Crystal  Symmetry  System  Method  Atomic volume [Å³/atom]  observed
cubic Mg6NPAs2  Fm-3m  -  SevenNet-l3i5 (machine-learned potential)  19  -
L12 Rh3Nb  -  (111) in-plane biaxial strain of -2%  PET-OMat-S (machine-learned potential)  14  unstrained Rh3Nb (Pm-3m): volume = 14.43 Å³/atom (diffraction)